Simulation summary

Within an independent-particle absorption spectrum (r2SCAN+rVV10, shifted to HSE06's gap), Na3TlF6 in R3 (gap: HSE06, wavelength: 589, thickness: 500) is found to have an Abbe no. of 49.0.
Li3BeTeCl3 in R3m was studied in an optimally tuned hybrid (PBE-based), where its tuned amount of Fock exchange in the short range equals 45.3 % and its spread of the WF selected for tuning equals 4.81 Å².
Within r2SCAN, Cs2LiAsO4 in Cmc21 is found to have an E_form of -1.94 eV/atom.
Within PBE, Ca3Al4Si2 in P-3m1 is found to have a ρ of 2.34 g/cm³, an E_hull (compound itself excluded from the hull) of 59 meV atom⁻¹, a cohesive energy (E_coh) of 3.49 eV/atom and an electronic DOS g(EF) of 0.28 per eV per atom.
Within r2SCAN+rVV10, Na2LiAlF6 in Fm-3m is found to have a volume of 10.4 Å3/atom. When Na2LiAlF6 (P21/c) is measured, the volume is 10.65 Å³/atom (diffraction).
CsPdTlP2 in Cmcm was studied in HSE06, where its theoretical smallest direct gap equals 1.14 eV.
Within r2SCAN+rVV10, PbCN2 in P21/m is found to have a conduction-band density of states effective mass of 0.46 m_0, a smallest principal value of the conduction-band effective mass tensor of 0.25 m_0, a m*e along the heaviest axis of 0.70 m_0, a vertical energy gap from the conduction band edge to the next band up of 2.07 eV, a hole DOS mass of 1.48 m_0 and a hole effective mass in the lightest direction of 0.31 m_0.
Rb2Na2BaP2 in R-3m was studied in r2SCAN+rVV10 with independent particles and HSE06's gap, where its electronic contribution to the relative permittivity at the independent-particle level equals 7.84, its polarization anisotropy of the absorption onset equals 0.33 eV and its α at λ = 589 nm equals 10.56 per μm.